Simulation summary

Formula	Space group	Case	experiment	Method	Volume [Å³ per atom]
K4ZnP2	R-3m, no. 166	+3% (0001) biaxial strain	unstrained K4ZnP2 (R-3m): volume = 34.53 Å³/atom (diffraction)	PET-OMat-S (machine-learned potential)	37
ordered Ge0.5Si0.5O2	Cmmm, no. 65	+0.5% (100) biaxial strain	-	PBE	9
PtCoB2	I-4m2, no. 119	-	-	PBE	9
KBiSn2O6	P4/mmm, no. 123	-	-	PBEsol	13